PBEsol predicts that RuPdGa<sub>2</sub> in Fm-3m, no. 225 has a volume of 13.7 Å^3/atom. LAK predicts that Si2SnGe in Cc (+2% uniaxial strain along [001], other dimensions held) has an E<sub>strain</sub> of 4.460 meV per atom and a uniaxial stress (tension positive) of 2.845 GPa. HSE06 predicts that Sr<sub>2</sub>VWO<sub>6</sub> in Fm-3m, no. 225 (remark: not the ground state) has a highest spin magnetic moment among all atomic sites of 2.161 μ_B. HSE06+D3(BJ) predicts that As<sub>4</sub>Se<sub>5</sub> in P2<sub>1</sub>/m, no. 11 (pressurized to 6 GPa) has a calculated band gap E<sub>g</sub> of 0.91 eV. r²SCAN predicts that NbW<sub>3</sub> in Immm, no. 71 has an a-axis length of 3.193 Å, a b of 4.521 Å, a lattice constant c of 9.053 Å, a mass density of 16.38 g/cm3, an average distance from each atom to its closest neighbor of 2.754 Å and a shortest W–neighbor distance in the first coordination shell of 2.750 Å. PBEsol gives Sn<sub>3</sub>Si<sub>6</sub>C in Imm2, no. 44 (pressurized to 4 GPa) a volume of 20.6 Å^3/atom. HISS gives Ta<sub>3</sub>W<sub>2</sub>Mo in Cmmm, no. 65 a mean density of states in a window of roughly ±0.4 eV centred on E<sub>F</sub> of 0.541 states/eV per atom and a largest normal-mode wavenumber at the simulation cell's Brillouin-zone center of 245.4 cm⁻¹. PBEsol gives CoNi<sub>2</sub>AgAl<sub>4</sub> in P4/mmm, no. 123 a volume of 12.6 Å^3/atom. PBEsol predicts that InGaAlSb3 in Cc has a volume of 30.6 Å^3/atom. HSE06 gives MoSnO<sub>4</sub> in P2<sub>1</sub>3, no. 198 an a-axis length of 7.565 Å, a mass density of 4.274 g/cm3, an average distance from each atom to its closest neighbor of 1.816 Å and a mean interatomic distance between tin and its 3 nearest neighbouring atoms of 2.160 Å. In experiments on it, a = 7.263 Å (powder XRD). PBEsol predicts that Au<sub>4</sub>SnGe<sub>3</sub>As<sub>4</sub> in P1, no. 1 (remark: doubtful: the gap is so narrow that the bands may be crossed or inverted) has a calculated band gap E<sub>g</sub> of 0.03 eV. PET-OMat-S+D3(BJ) (machine-learned potential) gives Be<sub>2</sub>HgZnTe<sub>4</sub> in P3m1, no. 156 a volume of 26.4 Å^3/atom.